Computed values

* MoHfFeAl in P4mm, tetragonal: r2SCAN ρ 9.313 g cm⁻³, mean NN distance 2.655 angstrom, a 3.006 angstrom, unit cell dimension c 7.051 angstrom, avg. NN distance at the Hf site (14 neighbors) 3.069 angstrom
* Ni3CuSn2 in P6/mmm: PBEsol product of resistivity and electron mean free path in the ab plane 25.63 10⁻¹⁶ Ω m², ρ0λ along c 8.405 10⁻¹⁶ Ω m², Poisson's ratio (Voigt–Reuss–Hill average) 0.328, aggregate compressional wave velocity VP 4.891 km s⁻¹, vt (polycrystal) 2.476 km s⁻¹, elastic-constant Debye temperature TD 330.3 K
* FrKF2 in R-3m, -1.2% biaxial strain in the (0001) plane: PBEsol static relative permittivity 9
* PdPt2Bi2 in R-3m: r2SCAN density of electronic states g(E) within roughly 0.2 eV on either side of the Fermi level 0.398 states/eV per atom
* Hg3Zn4Se7 in R3, rhombohedral: PBEsol Hill-averaged shear modulus GH 21.40 GPa, polycrystalline Young's modulus (Hill) 57.22 GPa, C11 92.63 GPa, C12 43.84 GPa, C13 38.46 GPa
* AgHg2AlSe4 in I-42m: PBEsol compression modulus 56 GPa
* MnZn3Se4 in P-43m, cubic: PBEsol maximum phonon frequency at Γ (simulation cell) 248.3 cm⁻¹, maximum local spin moment 4.021 Bohr magnetons, Poisson's ratio (Voigt–Reuss–Hill average) 0.225, aggregate compressional wave velocity VP 3.481 km s⁻¹, vt (polycrystal) 2.074 km s⁻¹, elastic-constant Debye temperature TD 242.0 K
* phenacite-type germanium nitride: r2SCAN (remark: without LO-TO splitting) top zone-centre optical mode 914 cm⁻¹; vs experiment: Ge3N4 (Fd-3m): highest zone-centre phonon 854 cm⁻¹ (polycrystal, Raman)
* tellurium trioxide (TeO3) in Pnna, orthorhombic: HSE06+BSE binding energy of the first direct exciton 0.564 eV, refractive index n at 589 nm with electron-hole interaction 2.051
* SrAg3Si2 in P6/mmm, hexagonal: r2SCAN ΔEf 0.0 eV/atom
* iron monoaluminide (FeAl) in Imma, orthorhombic, at 6 GPa: PET-OMat-S (machine-learned potential) (remark: without LO-TO splitting) top zone-centre optical mode 401 cm⁻¹
* ordered BaZn0.25Cd0.75Sn in Imm2, orthorhombic: r2SCAN mean atomic volume 34 Å³ per atom